With WC, we obtain for zinc-blende ZnSe (+3.6% biaxial strain in the (001) plane) a mean atomic volume of 23.4 Å3/atom. When unstrained ZnSe (F-43m) is measured, the volume is 22.76 Å³/atom (diffraction). Calculations on Sr4Sn3 (I-43d) with DFT (PBE) yield a mean atomic volume of 37.4 Å3/atom. Calculations on tetragonal BiOCl (P4/nmm) with PBE+D3(BJ) yield a calculated smallest direct gap of 2.950 eV. When it is measured, the smallest direct gap is 3.5 eV (298 K, optical absorption). With DFT (PBEsol), we obtain for YInAlN3 (P3m1) (-1% biaxial strain in the (0001) plane) a strain perpendicular to the (0001) plane of 0.516 %.